DFT results

rVV10 run on C₆H₁₇SbN₂O₅ [P-1, no. 2] finished: V/N = 9 Å3/atom
HISS run on CoPtNiGa [P4/nmm, no. 129] finished: net magnetization = 0.6 μ_B/atom
PET-MAD-S 1.6 (machine-learned potential) run on Zn₂Pd₆B [Fm-3m, no. 225] finished: lowest optical phonon frequency at Γ (imaginary shown as negative) = 26.49 1/cm
TPSS run on Ca₄BiSe₂Cl [I4/mmm, no. 139] (remark: doubtful) finished: average electron effective mass = 0.41 m₀
LDA run on CoIrAgCu [Pmm2, no. 25] finished: net magnetization = 0.5 μ_B/atom
HSE06 run on TaRu₂P₂ [P-3m1, no. 164], in the TaNi₂P₂ lattice finished: mean density of states in a window of roughly ±0.2 eV centred on EF = 0.374 states/eV per atom
r²SCAN run on Cu2HgSnSe2Te2 [P1], P1 order with 50% unlike pairs finished: formation enthalpy = -0.2 eV atom⁻¹
r²SCAN run on Mg₈Al [I4/mmm, no. 139] finished: lowest optical phonon frequency at Γ (imaginary shown as negative) = 140.3 1/cm
r²SCAN run on Ga3Al2As5 [I-4m2], +1% biaxial strain in the (001) plane finished: lattice strain perpendicular to the (001) planes = -0.915 %
r²SCAN run on manganese aluminium boride MAB phase, ε_biax = +1.2% in the (001) plane finished: maximum first-shell bond length around boron = 1.757 Å, lattice strain perpendicular to the (001) planes = -0.452 %
r²SCAN+D3(BJ) run on trifluoromethyl iodide [Cmc2₁, no. 36] finished: V/N = 19 Å3/atom
HSE06 run on Zr₃Bi₂Sb [Cmcm, no. 63], [010] axis strained uniaxially by -4.5% finished: V/N = 24 Å3/atom
r²SCAN run on ordered Zn₀.₇₅Hg₀.₂₅S₀.₇₅Te₀.₁₂₅Se₀.₁₂₅ [Imm2, no. 44], (001) biaxial strain, ε∥ = +1.6%, ε⊥ = 0 finished: calculated E_gap = 1.0 eV
HSE06+D3 run on C₃₄H₁₆ [P2₁/c, no. 14], ε_biax = -2.25% in the (001) plane finished: calculated E_gap = 2.0 eV
SCAN run on VFe2Al [Fm-3m], +1% biaxial strain in the (001) plane, other dimensions held finished: calculated direct band gap = 0.620 eV
SCAN run on MgSnCSe [Amm2, no. 38] (remark: doubtful: it includes the strain energy of another functional's geometry) finished: relative energy vs. I212121 ordering = 30.86 meV per atom
r²SCAN run on chalcopyrite CdSiAs2 [I-42d], -1% uniaxial strain along [001] finished: calculated E_gap = 1.1 eV [experiment: unstrained CdSiAs2 (chalcopyrite, I-42d): band gap 1.55 eV (298 K, direct)]
GGA-PBEsol run on UFeGa₅ [P4/mmm, no. 123] finished: mean density of states in a window of roughly ±0.4 eV centred on EF = 0.937 states/eV per atom, largest local magnetic moment (spin contribution) = 1.477 μB
r²SCAN+SOC run on UO3 [P212121] finished: V/N = 13 Å3/atom [experiment: UO3 (Pm-3m): volume 18.06 Å³/atom (diffraction)]
r²SCAN+SOC run on ordered Ti₂Sn₀.₅Si₀.₅N [P-6m2, no. 187] finished: V/N = 13 Å3/atom
r²SCAN run on H₄MnAs₃NS₆ [R3, no. 146], ε_biax = +0.75% in the (0001) plane finished: net magnetization = 0.3 μ_B/atom
HSE06 run on dimagnesium silicate [P-3m1, no. 164], [1-100] axis strained uniaxially by -1.5% finished: calculated E_gap = 6.7 eV [experiment: unstrained Mg2SiO4 (forsterite, Pnma): band gap 7.8 eV]
r²SCAN run on Na₂ZnSiTe₄ [I-4, no. 82] finished: directionally averaged hole effective mass (harmonic mean) = 0.451 m₀
vdW-DF-cx run on TiMnTe₄ [P-3m1, no. 164], ε_biax = +1.5% in the (0001) plane finished: net magnetization = 0.5 μ_B/atom